Computed values

Crystal	Space group	System	measured	Functional	Remark	Result
Ge3Si3N8	R-3m	neutral Si vacancy (6-fold site), 28-atom cell	-	DFT (LDA)	doubtful: the moment doesn't fit the electron count, so bands are partly filled on this k-mesh	total spin magnetic moment of the cell 2.381 μ_B; highest spin moment of any atom 0.233 μ_B
Mg5Al3	Amm2	-	-	MACE-MPA-0 (machine-learned potential)	-	formation energy 0.02 eV/atom
AgCo3	Pm-3m, no. 221	-	-	DFT-PBEsol	-	cell volume per atom 12.1 Å^3/atom
Ga2PAs	Pmc21, no. 26	-	Ga2PAs (alloy, F-43m): band gap 2.0 eV (300 K)	HSE06@PBE	-	calculated band gap 1.63 eV
Ga5CoLu	P4/mmm, no. 123	-	-	DFT-PBE	-	electronic density of states near the Fermi level (within about 0.4 eV) 0.336 states/eV per atom
Al4CuTi	Cmmm, no. 65	point defect Li_Cu, sublattice concentration 1/4	-	DFT-PBEsol	-	electronic density of states near the Fermi level (within about 0.4 eV) 0.497 states/eV per atom
AgBP2S6	C2, no. 5	-	-	rVV10	without LO-TO splitting	highest phonon wavenumber at q = 0 (without LO–TO splitting) 625 cm^-1
InSbSeTe2	R3m, no. 160	-	-	PBE+D3(BJ)	without LO-TO splitting	highest phonon wavenumber at q = 0 (without LO–TO splitting) 171 cm^-1
zinc-blende GaSb	F-43m	(110) surface, 8.8 Å film	electron affinity 4.06 eV (single crystal, (110) face, photoelectric threshold minus gap)	DFT-HSE06	-	CBM depth below vacuum 3.77 eV
FeCrV2(110) surface	P4/mmm, no. 123	slab thickness = 6.0 Å	-	DFT-PBEsol	doubtful	mean nearest-neighbour (NN) spacing 2.418 Å; film thickness measured between the outermost atomic centers 4.023 Å; shortest interatomic contact 2.344 Å
MoTi	-	(001) thin film, ≈10-Å-thick layer, film plane {211} in the underlying cubic frame, outermost Ti exchanged for Al	-	DFT-PBE	-	mean nearest-neighbour (NN) spacing 2.657 Å; z_max − z_min of the atomic positions 8.695 Å; substituent–host NN distance in the slab 2.609 Å
AlInPAs(11-20) surface	R3m, no. 160	slab thickness = 8.2 Å	-	DFT-HSE06	-	ionization potential (IP) 5.70 eV
1T-TaSe2	P-3m1	sheet, 4 layers	-	PBE+D3(BJ)	-	mean nearest-neighbour (NN) spacing 2.595 Å; z_max − z_min of the atomic positions 21.79 Å; avg. interlayer spacing 6.144 Å
Ge4TeSe3	R3m, no. 160	-	-	DFT (LDA)	-	formation energy -0.19 eV/atom
AlGaMgO4	Imma, no. 74	neutral point defect V_O (next to 2 Al, 1 Ga and 1 Mg), 28-atom simulation cell, with respect to the elemental phases	-	LAK	doubtful: it includes the strain energy of another functional's geometry	ΔE_f 6.72 eV
PbFCl-type SrFI	-	isolated sheet, 2-layer	-	PBE+D3(BJ)	without LO-TO splitting	highest phonon wavenumber at q = 0 (without LO–TO splitting) 349 cm^-1
SnSiO4	Pmn21, no. 31	-	-	DFT-PBE	-	formation energy -1.99 eV/atom
Sn3TaSe8	P2/m, no. 10	isolated sheet, 2-layer	-	r2SCAN+rVV10	-	electron work function 5.38 eV
PbCdTe2	R-3m	In substituting for Pb, 1 in 7	-	SevenNet-l3i5 (machine-learned potential)	-	substitution energy 0.26 eV
Al3Ni4CoSi2	Amm2, no. 38	-	-	DFT-PBEsol	-	formation energy -0.62 eV/atom
HfSeTe	P3m1, no. 156	isolated sheet, 3-layer	-	DFT-r2SCAN	-	electronic density of states near the Fermi level (within about 0.2 eV) 0.144 states/eV per atom
TiAl	P4/nmm	-	TiAl (P4/mmm): formation enthalpy -72.4 kJ/mol (from fcc Al and alpha-Ti)	PET-OMat-S (machine-learned potential)	-	formation energy -0.19 eV/atom
SnCuO2	P4mm, no. 99	isolated sheet, 1-layer-thick film	-	rev-vdW-DF2	-	mean nearest-neighbour (NN) spacing 2.018 Å; z_max − z_min of the atomic positions 1.568 Å; lattice constant a 3.810 Å
akimotoite (MgSiO3)	R-3	(10-11) surface, 15.6 Å film	-	rigid-ion Morse (force field)	-	surface energy γ 1.70 J/m2
WSeS	P-6m2, no. 187	vanadium substitutional on W (next to 3 S and 3 Se), 25% V substitution	-	PBE+D3(BJ)	-	lattice constant a 3.214 Å; lattice constant c 24.71 Å; ⟨d⟩ from the doped site to its 6 NNs 2.412 Å; atomic volume change ΔΩ/Ω_0 -0.984 %
NaTl	Pm-3m	(110) surface, 16.3 Å film	-	DFT-PBE	-	surface energy γ 0.25 J/m2
Li2NaH3(10-10) surface	P-3m1, no. 164	slab thickness = 13.1 Å	-	DFT-PBEsol	-	ionization potential (IP) 4.06 eV
Zn4SeSTe2	P-42m, no. 111	-	-	Stillinger-Weber (force field)	-	ΔE_mix vs. P-4m2 Zn2SeTe and P-4m2 Zn2STe 1.024 meV atom⁻¹
Au2P3	C2/m, no. 12	point defect Cd_Au (2-fold site), sublattice concentration 1/12	-	PET-MAD-S 1.6+D3(BJ) (machine-learned potential)	-	substitution energy 0.10 eV
TiHfPb2O6	P4/mmm, no. 123	-	-	r2SCAN+rVV10	-	calculated band gap 2.76 eV
alpha-HfNBr	-	isolated sheet, 1-layer-thick film	-	optB88-vdW	-	ionization potential (IP) 6.46 eV
Bi4Se3S2Te	Cm	-	-	PET-OMat-S+D3(BJ) (machine-learned potential)	-	shear modulus (VRH average) 18.21 GPa; Hill-averaged Young's modulus 46.46 GPa; maximum zone-centre phonon frequency ω_max of the modelled cell 229.6 cm^-1; ΔE_mix vs. C2/m Bi4Se5Te and C2/m Bi4S5Te 1.606 meV atom⁻¹